First-principles data

Q: What does WC give for the (010) surface of IrGe (space group Pnma) (5.3 Å film)?
A: The electron work function is 4.95 eV.

Q: What does GGA-PBE give for the HfNbW2C3 (11-20) surface (space group R3m) (4.7 Å thick layer)?
A: The electron work function is 3.85 eV.

Task: estimate the r²SCAN result for the PtNiCuAl3 (110) surface (space group P4mm) (8.4 Å thick layer) (remark: doubtful).
Answer: electron work function 4.76 eV

Q: What does GGA-PBEsol give for the B20 NiSi (001) surface (space group P213) (4.5 Å thick layer)?
A: The electron work function is 4.71 eV.
When NiSi (Pnma) is measured, the work function is 4.82 eV.

Task: estimate the GGA-PBEsol result for the rock-salt ZrN (110) surface (4.8 Å thick layer).
Answer: electron work function 3.19 eV
Experimentally, ZrN (Fm-3m) has a work function of 3.9 eV.

Task: estimate the PBE+D3(BJ) result for a two-dimensional crystal of ordered HfTe0.5Se1.5 (space group P-3m1) (1L).
Answer: electron work function 5.01 eV

Q: What does GGA-PBE give for the RuWN2 (11-20) surface (space group P3m1) (4.2 Å thick layer)?
A: The electron work function is 3.93 eV.

Q: What does optB86b-vdW give for the (110) surface of Mo (space group Im-3m) (6.7 Å film)?
A: The electron work function is 4.91 eV.
As measured, it has a work function of 4.95 eV ((110) face).

Q: What does rSCAN give for the AgIn (11-20) surface (space group P3m1) (9.4 Å thick layer)?
A: The electron work function is 4.02 eV.

Q: What does GGA-PBEsol give for the TiSi (100) surface (space group Cmmm) (10.9 Å thick layer)?
A: The electron work function is 3.91 eV.

Q: What does GGA-PBE give for a film, in (001) orientation, of TiC (slab thickness of about 11 Å)?
A: The electron work function is 4.56 eV.

Task: estimate the GGA-PBEsol result for the CuIn4 (110) surface (space group Ccce) (5.5 Å thick layer).
Answer: electron work function 4.21 eV

Q: What does WC give for the ordered Ta0.5Nb0.5P (010) surface (space group Pc) (9.4 Å thick layer)?
A: The electron work function is 3.93 eV.

Q: What does PBE+rVV10L give for a film, in (111) orientation, of Zr3Al (t ≈ 8 Å, outermost Al atoms replaced with Mg)?
A: The electron work function is 4.19 eV.

Task: estimate the GGA-PBEsol result for the 4H-Au (0001) surface (space group P63/mmc) (16.8 Å thick layer).
Answer: electron work function 5.25 eV
Experimentally, Au (phase not stated) has a work function of 5.1 eV (measured in UHV).

Q: What does GGA-PBEsol give for a film, in (100) orientation, of WGeSi (t ≈ 8 Å, outermost Ge atoms replaced with C)?
A: The electron work function is 4.80 eV.